Calculated properties

| Formula | Space group | Theory | Atomic volume [Å³/atom] | experiment |
|---|---|---|---|---|
| Hf2Ta3C3N2 | I4/mmm | r2SCAN meta-GGA | 11.3 | - |
| monoclinic C₂K₂NiO₆ | C2/m, #12 | r2SCAN meta-GGA | 11.8 | - |
| tetragonal cesium iridium phosphide CsIr₂P₂ | I4/mmm, #139 | DFT (PBEsol) | 21.8 | - |
| rhombohedral BO₃Sc | R32, #155 | DFT (PBE) | 10.4 | BO3Sc (R-3c): volume = 9.93 Å³/atom (diffraction) |
| orthorhombic cobalt iron oxide CoFe₂O₄ | Imma, #74 | r2SCAN+U | 10.6 | - |
| tetragonal gadolinium platinum beryllium silicide GdPt₂BeSi | I4mm, #107 | DFT (PBE) | 16.3 | - |
| OsBe2B2 | Imm2 | DFT (PBE) | 8.4 | - |
| rhombohedral lanthanum copper nickel oxide La₂CuNiO₆ | R-3, #148 | r2SCAN meta-GGA | 11.3 | - |